Calculated properties

MoNbN2 (P63/mmc, no. 194) by PET-OMAD-S (machine-learned potential) -> B_0 318 GPa
Zn2GaNi (P4/mmm, no. 123) by PW91 (remark: doubtful) -> Fermi velocity averaged over the Fermi surface 6.860 10⁵ m/s
CSi4 (R-3m, no. 166) by DFT (PBEsol) -> volume 15.7 Å³/atom
Zr3C (P6322, no. 182) by SevenNet-l3i5 (machine-learned potential) -> E_form -0.50 eV per atom
NiAg (P-6m2) by revPBE -> Debye temperature Θ_D from the average sound velocity 295.9 K
GaInAsSb (Pmm2, no. 25) by DFT (r2SCAN) -> volume 28.7 Å³/atom
MgCd2ZnO4 (P3m1), -1.5% biaxial strain in the (11-20) plane by DFT (PBE) -> perpendicular strain ε_⊥ along the (11-20) normal 1.871 %
Al2CuNi (P4/mmm, no. 123), biaxially strained by +4.5% in the (001) plane by DFT (PBEsol) -> DOS near E_F (about ±0.2 eV) 0.266 states/eV per atom, Fermi velocity averaged over the Fermi surface 8.767 10⁵ m/s, strain energy 21.54 meV/atom, ⟨σ_∥⟩ (tension positive) 6.666 GPa
L12 Pd3Ti by DFT (PBEsol) -> volume 14.4 Å³/atom; vs lab value: volume 13.94 Å³/atom (diffraction)
Ti3ZrO8 (P2, no. 3), -0.8% axial strain in the [001] direction by rigid-ion Morse (force field) -> volume 10.9 Å³/atom
InGaAlAs3 (P3m1) by DFT (PBEsol) -> volume 24.6 Å³/atom
VTi2TaSi4 (Pmm2, no. 25), under 16 GPa pressure by LAK -> DOS near E_F (about ±0.2 eV) 0.469 states/eV per atom
Mg5ZnO6 (Cmmm) by DFT-LDA -> volume 9.3 Å³/atom
Ni2Au (I4/mmm, no. 139) by DFT (PBEsol) -> DOS near E_F (about ±0.2 eV) 1.289 states/eV per atom, Fermi velocity averaged over the Fermi surface 2.489 10⁵ m/s, degree of spin polarisation around E_F -66.94 %, highest spin moment of any atom 0.481 μB
gallium(II) sulfide (GaS), atomically thin sheet, +4.8% in-plane biaxial strain by DFT-LDA (remark: without LO-TO splitting) -> maximum zone-center phonon frequency (no LO-TO splitting) 345 cm^-1
Cd7S5Se2 (I-4m2, no. 119) by hybrid DFT (HSE06) -> theoretical E_gap 1.93 eV